hexagonal Sr₂Ag₅Zn₅ in P6mm, ε_biax = +0.5% in the (0001) plane by GGA-PBE -> strain normal to the (0001) plane -0.312 %
tetragonal Co₂SiGe in P4/mmm by GGA-PBEsol -> volume 11.3 Å³ per atom
rhombohedral Sc₂InGaO₆ in R3, ε_biax = -2% in the (11-20) plane by HSE06+D3(BJ)-ATM -> computed band gap 5.50 eV
SrZrO3 in P4/mbm by GGA-PBEsol -> energy of formation -3.40 eV per atom [measured: SrZrO3 (Pnma): formation enthalpy -1767.3 kJ/mol, or -3.6634 eV/atom (298 K)]
trigonal NbWS₃Te in P3m1, ε_biax = -3% in the (0001) plane by PBE+D3(BJ) -> density of states within about 0.2 eV of the Fermi level 0.309 states/eV per atom, energy relative to the unstrained cell 20.52 meV/atom, mean in-plane stress, positive in tension -6.648 GPa
monoclinic FeCrAsO₅ in C2/c by PBE+U -> lattice constant a 7.951 Å, lattice constant b 7.954 Å, lattice constant c 7.355 Å, β of the conventional cell 121.8 °
tetragonal Hg₂TeS in P4/mmm by GGA-PBEsol -> volume 24.0 Å³ per atom
monoclinic Al₂B₃N₃P₂ in Cm, at a pressure of 5 GPa by r²SCAN -> lattice constant a 9.693 Å, lattice constant b 3.042 Å, lattice constant c 7.487 Å, density 3.204 g/cm³, mean distance to the nearest neighbour 1.702 Å
Nb3Ir in Pm-3n by optB88-vdW -> density of states within about 0.2 eV of the Fermi level 0.712 states/eV per atom
Cs₂AgBiCl₆ double perovskite, ε_biax = -3.6% in the (111) plane by GGA-PBE -> computed band gap 1.75 eV [measured: unstrained Cs2AgBiCl6 (cubic double perovskite, Fm-3m): band gap 2.77 eV (powder, optical absorption)]
rhombohedral SnGe₂N₄ in R3m, ε_biax = +2.4% in the (0001) plane by PBE0@PBE -> computed smallest direct gap 2.107 eV
PtNi3GeSi3 in Pm, +2% uniaxial strain along [100] by r²SCAN -> lattice constant a 5.376 Å, lattice constant b 3.397 Å, lattice constant c 5.770 Å, density 8.322 g/cm³, mean distance to the nearest neighbour 2.311 Å, shortest distance from Ni to its first shell of neighbours 2.244 Å
rhombohedral Ni₃Se₂ by GGA-PBEsol (remark: without LO-TO splitting) -> top optical phonon 285 cm⁻¹
rhombohedral HfSiC₂ in R3m, uniaxial [1-100] strain of +0.5% by r²SCAN (remark: doubtful) -> mean electron mass 0.65 electron masses
Lu2Si2O7 in Fd-3m by MACE-MPA-0 (machine-learned potential) (remark: without LO-TO splitting) -> top optical phonon 794 cm⁻¹
orthorhombic Sr₂PdO₃ in Immm, +1.5% biaxial strain parallel to (100), zero out-of-plane strain by MACE-MPA-0 (machine-learned potential) (remark: without LO-TO splitting) -> top optical phonon 471 cm⁻¹